DFT results

Within PBEsol+D3, N substituting for O (next to 4 Zn) in CdZnO2 [P3m1] (1 in 16) is found to have a calculated electronic gap between occupied and empty levels of 0.000 eV.

Within PBEsol, As replacing C (site 5 of 6) in TaSiC2 [P3m1, #156] (1 out of 18) is found to have an a-axis lattice constant of 3.218 Å, a c-axis length of 16.71 Å, a ⟨dNN⟩ (dopant site, 4-fold coordination) of 2.452 Å and a relative change in volume per atom of 2.703 %.

ordered Ge1.5SnSi0.5N4 [Pm, #6] was studied in PBEsol+D3, where its electron band mass equals 0.23 m0.

Within PBEsol, Ir2AlSi2 [P-3m1, #164] is found to have a V/N of 14.7 Å^3/atom.

Within r2SCAN+rVV10, an atomically thin sheet of PbSnO2 [Pmm2, #25] (2-layer slab) (remark: doubtful) is found to have a VBM depth below vacuum of 4.67 eV.

In the lab, ZrPtSi (Pnma) shows a volume of 16.17 Å³/atom (295 K, diffraction). Within PBE, ZrPtSi [Pnma, #62] is found to have a V/N of 16.6 Å^3/atom.

A neutral Nb vacancy defect in a sheet of NbS2 (supercell of 36 atoms) was studied in GFN1-xTB (tight binding), where its N(E) within ~0.4 eV of EF equals 0.893 states/eV per atom.

CoNiAl2 [P4/mmm, #123] was studied in PBEsol, where its V/N equals 11.5 Å^3/atom.

Within PBE+D3(BJ), Cl replacing S in 2H-WS2 (1-in-16 doping, with +2% equibiaxial strain parallel to (0001)) is found to have a substitution energy E_sub of 1.66 eV.

A sheet of MoSeTe [P-3m1] (1 layer) was studied in PBE+D3(BJ), where its average distance from each atom to its closest neighbor equals 2.599 Å, its separation of the outermost nuclei along the surface normal equals 3.495 Å and its a-axis lattice constant equals 3.393 Å.

a PdAu(10-10) slab [R-3m, #166] (6.5 Å thick film) was studied in PBEsol, where its average distance from each atom to its closest neighbor equals 2.732 Å, its slab thickness between the outermost nuclei equals 5.512 Å and its shortest interatomic distance equals 2.675 Å.

Ta replacing Zr (site 1 of 2) in Zr4MoC5 [R-3m, #166] (1 out of 12) was studied in PBE, where its substitution energy E_sub equals 0.45 eV.

Within rev-vdW-DF2, an atomically thin sheet of 1T-GeI2 (1L) is found to have an electron band mass of 0.23 m0.

Al substituting for Si (site 2 of 4) in GeSi2C2Sn [P3m1] (1 in 12) was studied in PBEsol, where its a-axis lattice constant equals 3.468 Å, its c-axis length equals 17.71 Å, its average distance from the impurity site to its closest neighbour equals 1.962 Å and its relative change in volume per atom equals 0.020 %.

a ThGeTe(100) slab [I4/mmm, #139] (4.2 Å thick film) was studied in PET-MAD-S 1.6 (machine-learned potential) (remark: doubtful: the cells may differ in a second way, such as a distortion that only some of them made, so their differences needn't come from the stated change), where its surface energy per unit area equals 0.85 J/m^2.

As measured, the (110) surface of InP (F-43m) has an electron affinity of 4.4 eV ((110) face, derived from the photoelectric threshold). Within LDA, the (110) surface of zinc-blende InP [F-43m] (8.3 Å film) is found to have an EA of 4.23 eV.

A neutral H interstitial in Au [Fm-3m] (27-atom cell) was studied in PW91 (remark: doubtful), where its N(E) within ~0.4 eV of EF equals 0.277 states/eV per atom.

a PbSiGe2(11-20) slab [R3m, #160] (6.3 Å thick film) was studied in RPBE, where its N(E) within ~0.2 eV of EF equals 0.273 states/eV per atom.

LiFeO2 [I4_1/amd, #141] was studied in PBEsol, where its V/N equals 8.1 Å^3/atom.

Within PBE, a TiNbO4(100) slab [Cmmm, #65] (6.6 Å thick film) (remark: doubtful: it includes the strain energy of another functional's geometry) is found to have a surface energy per unit area of 0.39 J/m^2.

Within PBEsol, a neutral Ba vacancy defect (4-fold site) in Ba3Au2 [R-3, #148] (supercell of 30 atoms) is found to have a N(E) within ~0.4 eV of EF of 0.803 states/eV per atom.

Within vdW-DF-cx, Pb substituting for Al (next to 2 Cu and 2 Ru) in RuCu2Al6 [Cmmm] (8.33% Pb) is found to have a N(E) within ~0.4 eV of EF of 0.448 states/eV per atom.

Within rev-vdW-DF2, an ordered Sn0.5Ge0.5(10-10) slab [P6_3mc, #186] (H-terminated 11.1 Å slab) is found to have an EA of 4.44 eV.

A neutral Si-on-Ge antisite (site 2 of 5) in ordered Sn0.1Si0.4Ge0.5 [Imm2, #44] (supercell of 30 atoms) was studied in HSE06, where its calculated widest DOS gap near the Fermi level EF equals 0.690 eV and its calculated electronic gap between occupied and empty levels equals 0.690 eV.